Simulation summary

1. rhombohedral RbCu2P (R-3m): HSE06 hybrid DFT computed electronic band gap 2.4 eV
2. cubic HfIr2Zn (Fm-3m): DFT (PBE) net spin moment 0.0 μB per atom
3. ZnBeS2 (I-42d), gap: HSE06, wavelength: 589, thickness: 500: r2SCAN meta-GGA computed Kane energy parameter of the lowest vertical band-to-band transition 0.00 eV
4. tetragonal Ca3Fe2O5Br2 (I4mm): r2SCAN linear response, mean field Néel temperature in the mean-field approximation (linear response) 1054 K
5. orthorhombic LiScSi2O6 (Pbcn): r2SCAN meta-GGA formation energy -3.2 eV per atom
6. MnZnGe2As4 (P2221): r2SCAN meta-GGA formation energy -0.2 eV per atom
7. Ca4Al5B11O28 (P2): r2SCAN meta-GGA V/N 9 Å3/atom
8. orthorhombic InCl (indium(I) chloride) (Cmcm): r2SCAN meta-GGA ε_elec from r2SCAN 6.39
9. orthorhombic Li2Si2O5 (lithium disilicate) (C2221): r2SCAN meta-GGA V/N 11 Å3/atom [measured: Li2Si2O5 (Ccc2): volume 11.23 Å³/atom (293 K, diffraction)]
10. hexagonal YPt3B (P-6m2): r2SCAN meta-GGA density ρ 14.38 g cm⁻³, atomization energy per atom 6.34 eV per atom, density of states at the Fermi level 0.30 per eV per atom
11. orthorhombic Zr2TiRu3As3 (Amm2): r2SCAN meta-GGA net spin moment 0.0 μB per atom
12. Cs2Eu2OTe2 (I4/mmm): r2SCAN+rVV10 (remark: the magnetic order is undecided) highest magnetic moment on any atom 6.71 Bohr magnetons, net magnetization 0.68 T, magnitude of the spin polarization at the Fermi level 99 %, lowest energy among non-FM spin configurations, referenced to FM 0.0 meV per magnetic atom
13. orthorhombic TaMnAs2F (Ima2): r2SCAN+rVV10 highest magnetic moment on any atom 3.92 Bohr magnetons, net magnetization 0.00 T, magnitude of the spin polarization at the Fermi level 0.0 %, lowest energy among non-FM spin configurations, referenced to FM -55 meV per magnetic atom
14. ThSiO4 (I41/amd): r2SCAN meta-GGA V/N 13 Å3/atom [measured: volume 13.39 Å³/atom (diffraction)]
15. AlB2-type VB2 (P6/mmm): DFT (PBE) net spin moment 0.0 μB per atom
16. monoclinic NiFe2OF6 (Cc): r2SCAN+U net spin moment 0.0 μB per atom